First-principles data

Within G0W0 from r²SCAN, with the vacuum from r²SCAN, the (010) face of perovskite SrBiO3 (against: water) is found to have an ionization energy (G0W0) of 5.43 eV and a G0W0 electron affinity of 4.19 eV.
Within DD-r²SCANH with spin-orbit coupling, RbNb3Mo2O14 (R-3m) is found to have a calculated E_gap of 4.68 eV.
Within DFT (r2SCAN), WC-type TaAs is found to have a crystal density of 12.24 g/cm^3, an energy relative to competing phases of -53 meV per atom, a cohesive energy E_c of 6.05 eV/atom and a DOS at E_F of 0.14 per eV per atom.
Zn23Be2S24 (Cm) was studied in hybrid DFT (HSE06), where its calculated E_gap equals 3.07 eV.
Sr2BeTiO5 (Imma) was studied in DFT (r2SCAN), where its modulus of rigidity equals 94 GPa and its elastic modulus equals 233 GPa.
Ba3Y2O5 (I4/mmm) was studied in r²SCAN+rVV10 (remark: the magnetic order is undecided), where its maximum atomic magnetic moment μ_max equals 0.08 Bohr magnetons, its magnetic polarization J equals 0.09 T and its abs((N_↑ − N_↓)/(N_↑ + N_↓)) at E_F equals 53 %.
Ge9N10 (P63/m) was studied in DFT (r2SCAN), where its cell volume per atom equals 15.5 A^3/atom.
KBiS2 (Fd-3m) was studied in r²SCAN+rVV10, where its magnetic moment per atom equals 0.00 μB per atom.
The (112) face of Fe3Ga2 (I4/mmm) was studied in DFT (r2SCAN), where its work function Φ equals 4.55 eV.
ScIrO4 (P2_1/c) was studied in DFT (r2SCAN), where its modulus of rigidity equals 74 GPa and its elastic modulus equals 196 GPa.
Within DFT (r2SCAN), the (310) face of Ti5N4 (I4/m) is found to have a work function Φ of 2.98 eV.
Within HSEsol, NaBi7Cu7RuO8Se8 (Pm) is found to have a formation energy from the elements of -0.74 eV/atom.
NaCl-type CeC was studied in DFT (r2SCAN), where its cell volume per atom equals 17.5 A^3/atom.
Within r²SCAN+rVV10, GaAl2Sb3 (Imm2) is found to have a modulus of rigidity of 33 GPa and an elastic modulus of 83 GPa.
Heusler YCu2In (Fm-3m) was studied in DFT (r2SCAN), where its cell volume per atom equals 17.9 A^3/atom. As measured, it has a volume of 17.98 Å³/atom (diffraction).
Within hybrid DFT (HSE06), Bi6Sc5IrTe6O36 (P321) is found to have a calculated E_g^SOC of 2.12 eV.
EuAl4 (I4/mmm) was studied in DFT (r2SCAN), where its cell volume per atom equals 21.0 A^3/atom.
Within DFT (PBEsol), TiNi6Pt4ZnAl8 (I4/mmm) is found to have a magnetic moment per atom of 0.00 μB per atom.
LiLa2CuO6 (R-3) was studied in DFT (r2SCAN), where its magnetic moment per atom equals 0.00 μB per atom.
GeTe2 (I-42d) was studied in r²SCAN with spin-orbit coupling, where its r2SCAN spin splitting at the conduction band minimum equals 19 meV and its valley splitting at the valence band maximum (r2SCAN) equals 0.000 meV.
BaB2O4 (Pbcn) (compare: structure) was studied in BEEF-vdW, where its DFT formation energy E_form (BEEF-vdW) equals -2.726 eV/atom, its σ(ΔE_f) over the BEEF-vdW ensemble equals 0.241 eV/atom, its ensemble spread of the energy difference from the lower-energy structure in the trial report equals 20 meV per atom and its ensemble probability of being more stable than the lower-energy structure reported in its trial equals 75 %.
Sc7PbB12Bi (Pmm2) was studied in r²SCAN+rVV10, where its crystal density equals 5.50 g/cm^3, its energy relative to competing phases equals 68 meV per atom, its cohesive energy E_c equals 6.08 eV/atom and its DOS at E_F equals 0.35 per eV per atom.
Within r²SCAN+rVV10, Pb5Cd3S8 (R-3m) is found to have a magnetic moment per atom of 0.00 μB per atom.
Sr2GaSbO6 (I4/m) was studied in DFT (r2SCAN), where its formation energy from the elements equals -2.47 eV/atom.